Compound  Symmetry  Case  Theory  Remark  Result  experimental value
Y-Ti-Pt compound YTiPt₆  P4/mmm, tetragonal  +1.12% shear strain between [110] and [001]  v2-sregTM  -  mean density of states in a window of roughly ±0.2 eV centred on EF 0.475 states/eV per atom  -
SrGeF₆  R3̄m, rhombohedral  -  SOGGA  -  harmonic mean of the directional hole effective masses 2.772 m₀; G_Hill 22.74 GPa; isotropic Young's modulus in the Voigt–Reuss–Hill (VRH) scheme 60.95 GPa; elastic stiffness coefficient c11 85.02 GPa; elastic stiffness coefficient c12 56.90 GPa  -
Ti₄GeSe₁₀  P3̄m1, trigonal  -  PET-OMAD-S (machine-learned potential)  doubtful: it includes the strain energy of another functional's geometry  formation energy per atom -0.94 eV/atom  -
rhombohedral FeLaO₃  -  -2% uniaxial strain along [11-20]  PBEsol  -  mean density of states in a window of roughly ±0.2 eV centred on EF 0.531 states/eV per atom; spin polarization P close to the Fermi level -61.07 %; maximum spin magnetic moment on a single atom 2.389 Bohr magnetons  unstrained FeLaO3 (orthorhombic perovskite, Pnma): ordered moment 4.6 μB (for Fe)